Crystal	Symmetry	Case	measured	Functional	Remark	Result
α-SnO	P4/nmm	-1% biaxial strain in the (001) plane	unstrained SnO (P4/nmm): volume = 17.46 Å³/atom (diffraction)	vdW-DF	doubtful: it relaxed to a cell whose proportions differ from the given one's by over 8%	V/N 21.1 Å3/atom
rhombohedral Na₂BiNbO₆	R3	-	-	GGA-PBE	-	hole eff. mass (directional harmonic avg.) 3.676 m_0
tetragonal WMoO₆	I4/mmm	(100) plane strained biaxially by -1.5%	-	SevenNet-l3i5 (machine-learned potential)	-	V/N 14.1 Å3/atom
monoclinic BeCd₂HgSe₄	Pm	-	-	HSE06@PBE	-	calculated band gap 1.25 eV
FeB-type ZrGe	-	-	-	DFT-LDA	doubtful: it includes the strain energy of another functional's geometry	E_f -0.92 eV atom⁻¹
orthorhombic SrHfO₃	Cmcm	-1% [100] uniaxial strain	unstrained SrHfO3 (perovskite): density = 7.74 g/cm³ (from unit-cell volume)	GGA-PBE	-	unit cell dimension a 8.097 Å; cell length b 8.283 Å; c-axis length 8.238 Å; volumetric mass density 7.552 g/cm³; average distance from each atom to its closest neighbor 2.189 Å; shortest O–neighbor distance in the first coordination shell 2.074 Å
monoclinic Al₅Co₂MnPtIr	Pm	-	-	PET-OMat-S (machine-learned potential)	-	frequency of the lowest Γ-point optical mode (negative values denote imaginary frequencies) 101.6 1/cm
thortveitite-type Mg2As2O7	C2/m	-3% biaxial strain in the (010) plane	-	PET-OMat-S (machine-learned potential)	-	strain energy per atom 10.66 meV per atom; direction-averaged in-plane stress σ_ip (positive for tension) -4.652 GPa
tetragonal Li₅InP	P4/mmm	-	-	GGA-PBE	-	bulk modulus K 28 GPa
InAl2	Immm	-	-	PET-MAD-S 1.6 (machine-learned potential)	-	E_f 0.15 eV atom⁻¹
hexagonal Os	P6₃/mmc	(0001) plane strained biaxially by +0.75%	-	r2SCAN meta-GGA	-	frequency of the lowest Γ-point optical mode (negative values denote imaginary frequencies) 168.1 1/cm
monoclinic ScGa₂BAs₄	Pm	-	-	HSE06 hybrid DFT	-	calculated band gap 0.94 eV
InTe2	P-3m1	-1% biaxial strain in the (001) plane	-	GGA-PBE	-	calculated band gap 0.00 eV
NiHfNb2O8	P2	-	-	PBE+U	-	largest on-site spin moment 1.800 μ_B
trigonal SnSi₂CGe₂	P3m1	-	-	LDA (VWN)	-	density of electronic states g(E) within roughly 0.2 eV on either side of the Fermi level 0.271 states/eV per atom
VTaO4	I41md	+2% biaxial strain in the (001) plane	-	GGA-PBEsol	-	density of electronic states g(E) within roughly 0.4 eV on either side of the Fermi level 0.354 states/eV per atom; degree of spin polarisation around E_F 90.36 %; largest on-site spin moment 1.726 μ_B; strain energy per atom 10.29 meV per atom; direction-averaged in-plane stress σ_ip (positive for tension) 7.779 GPa